Simulation summary

Calculations on orthorhombic Ti₃Ge₄Si₂ (C222) with HSE06 hybrid DFT yield a calculated energy gap of 0.00 eV.
Calculations on BeMg2Zn2Te5 (R3m) (-2.4% uniaxial strain along [1-100]) with PET-OMAD-S+D3(BJ) (machine-learned potential) yield an atomic volume of 27.4 A^3/atom.
With DFT-LDA, we obtain for orthorhombic Ca₂HgF₆ (Immm) a formation energy of -3.56 eV per atom.
Calculations on rock-salt BaO (Fm3̄m) with r2SCAN meta-GGA yield an atomic volume of 21.3 A^3/atom.
With HISS, we obtain for tetragonal WPtHg (P4/nmm) a mean density of states in a window of roughly ±0.2 eV centred on EF of 0.362 states/eV per atom.
Calculations on rhombohedral Cd₂Hg₂ZnS₅ (R3m) with DD-RSH-CAM yield a calculated Eg^dir of 1.454 eV.
Calculations on BaYAgSSe2 (Cmcm) with r2SCAN meta-GGA yield a direction-averaged hole mass mh (harmonic mean) of 0.477 m0.
Calculations on RuB2 (Pmmn) with r2SCAN meta-GGA yield an atomic volume of 9.0 A^3/atom. As measured, it has a volume of 8.97 Å³/atom (diffraction).
With SevenNet-0 (machine-learned potential), we obtain for trigonal Hf₃C₂N (P3̄m1) (strained +1.8% in shear between [0001] and [11̄00]) a strain energy of 1.829 meV atom⁻¹ and a stress in shear of 2.664 GPa.
Calculations on GeSbSe3 (R-3) with SevenNet-l3i5+D3(BJ) (machine-learned potential) yield a formation energy of -0.25 eV per atom.
Calculations on Ti2CrH2 (I4/mmm) with SevenNet-l3i5 (machine-learned potential) yield a formation energy of -0.17 eV per atom.
Calculations on tetragonal RbLiHgSe₂ (I4̄m2) with DFT (PBEsol) yield a bulk elastic modulus of 25 GPa.
With HSE06 hybrid DFT, we obtain for monoclinic NbVB₈ (C2/m) a formation energy of -0.19 eV per atom.
Calculations on cooperite (PtS) (ε_biax = -0.8% in the (110) plane) with GFN1-xTB (tight binding) (remark: doubtful: it relaxed to a cell whose proportions differ from the given one's by over 8%) yield a strain energy of 0.709 meV atom⁻¹ and a mean in-plane stress (negative in compression) of -0.776 GPa.
Calculations on cubic HfPdAgZn (F4̄3m) with rMS-RPBEl yield a formation energy of -0.37 eV per atom.
Calculations on tetragonal ScPt₆In (P4/mmm) with DFT (PBEsol) yield a mean density of states in a window of roughly ±0.2 eV centred on EF of 0.658 states/eV per atom, a G_Hill of 87.89 GPa, a Young's modulus (Voigt–Reuss–Hill average) of 233.6 GPa, a second-order elastic constant C11 of 315.2 GPa, a second-order elastic constant C12 of 184.5 GPa and a second-order elastic constant C13 of 185.4 GPa.